We ran r²SCAN on c-N4Zr3 and found that its cell volume per atom is 11.1 Å^3/atom. In experiments on it, the volume is 10.94 Å³/atom (diffraction).
When CdMnSe2 [Pm] (+1% biaxial strain in the (100) plane) is calculated with LDA, the cell volume per atom is 25.3 Å^3/atom.
When Bi2FeNiO6 [R3, no. 146] is calculated with PBEsol, the cell volume per atom is 11.3 Å^3/atom.
When B2FePt [Amm2, no. 38] is calculated with PBEsol, the cell volume per atom is 9.2 Å^3/atom.